Calculated properties

HfS4Zr (P-3m1), +4.5% biaxial strain in the (0001) plane | r2SCAN+rVV10 | elastic strain energy: 44.68 meV/atom | average of the two in-plane principal stresses (tension taken as positive): 6.672 GPa
HfTi3N4 (P4/mmm), +1% biaxial strain in the (001) plane | GFN1-xTB (tight binding) | elastic strain energy: 2.796 meV/atom | average of the two in-plane principal stresses (tension taken as positive): 4.251 GPa
AuCd (P6_3/mmc) | r²SCAN | DOS near E_F (about ±0.2 eV): 0.250 states/eV per atom | avg. Fermi velocity v_F: 11.82 10⁵ m/s
CGeSi2 (P-4m2) | SCAN | theoretical band-gap energy: 0.0 eV
AlCdS7Y3 (P6_3), +1.5% biaxial strain in the (0001) plane, other dimensions held | PET-MAD-S 1.6 (machine-learned potential) | elastic strain energy: 3.386 meV/atom | average of the two in-plane principal stresses (tension taken as positive): 1.567 GPa
TaNbN2 (Imm2), -3% biaxial strain in the (100) plane | PBEsol | DOS near E_F (about ±0.2 eV): 0.077 states/eV per atom | elastic strain energy: 48.95 meV/atom | average of the two in-plane principal stresses (tension taken as positive): -25.14 GPa
h-boron nitride (P6_3/mmc), started as P63/mmc | LDA (VWN) (remark: doubtful: it includes the strain energy of another functional's geometry) | E − E(P-6m2): 2.17 meV/atom
GaIn5P6 (P31m) | PBE | B_0: 62 GPa
Br2CdI2Mg (Pmm2), +1.2% shear strain between [010] and [001] | HSE06@PBE | theoretical band-gap energy: 3.2 eV
HfO4Zr (R-3m), on the lattice of ZrTiO4 | MACE-MPA-0 (machine-learned potential) | Hill shear modulus: 112.9 GPa | Young's modulus (Voigt–Reuss–Hill average): 303.6 GPa | elastic constant C11: 470.1 GPa | elastic constant C12: 222.2 GPa | elastic constant C13: 284.0 GPa | elastic constant C33: 413.2 GPa
Si6GeC5 (P31m), -1.5% uniaxial strain along [11-20] | PBE0@PBE | theoretical minimum direct energy gap: 2.759 eV
Ba2O6TiZr (Fm-3m) | LAK (remark: doubtful) | reciprocal of the direction-averaged inverse hole effective mass: 1.282 mₑ
CoPdZn3 (P4/mmm) | PBE | magnetization M: 0.0 μ_B/atom
Al3As2P (Cm) | PET-MAD-S 1.6+D3(BJ) (machine-learned potential) | B_0: 73 GPa
SiO2 (silicon dioxide) (Cmcm), +1% biaxial strain in the (100) plane | PBEsol | elastic strain energy: 0.988 meV/atom | average of the two in-plane principal stresses (tension taken as positive): 0.704 GPa
Ga8S2Se3Te3 (Pm), +2.25% shear strain between [100] and [010] | PBE+D3(BJ) | ⟨d_NN⟩: 2.467 Å | shortest center-to-vertex distance in the Se coordination polyhedron: 2.470 Å | longest Se–X distance (X = first-shell neighbor): 2.528 Å
Fe3Te3Tl (P6_3/m), -1% uniaxial strain along [0001] | PBEsol | volume: 22 Å^3/atom; vs measured: unstrained Fe3Te3Tl (P63/m): volume 22.84 Å³/atom (diffraction)
TiO2 (titania) (P6_222) | r²SCAN | minimum optical phonon frequency ω_min at the Γ point (imaginary modes negative): -34.56 cm⁻¹ | mean electronic dielectric constant ε_∞: 3.391; vs measured: TiO2 (rutile, P42/mnm): electronic permittivity 7.37 (weighted mean over directions)
FeCrO4 (ferrous chromate), two-dimensional crystal, -3% uniaxial strain in its plane, at right angles to a shortest lattice vector | PBE+U | theoretical band-gap energy: 0.0 eV
AsGaIn2Sb2 (P3m1) | r²SCAN (remark: without LO-TO splitting) | maximum zone-center phonon frequency (no LO-TO splitting): 213 cm⁻¹
M'-type yttrium orthotantalate, +1.6% uniaxial strain along [100], other dimensions held | PBE | average electron effective mass: 1.87 mₑ
Na2Se3Sn (P-1) | PBE | average electron effective mass: 0.23 mₑ
KLaO6Zr2 (Amm2) | HSE06@PBE | theoretical band-gap energy: 5.2 eV
MgO4Zn3 (P3m1), -2% uniaxial strain along [0001] | PBEsol (remark: doubtful: the differences between the cells may be largely numerical noise or rounding) | average electron effective mass: 0.20 mₑ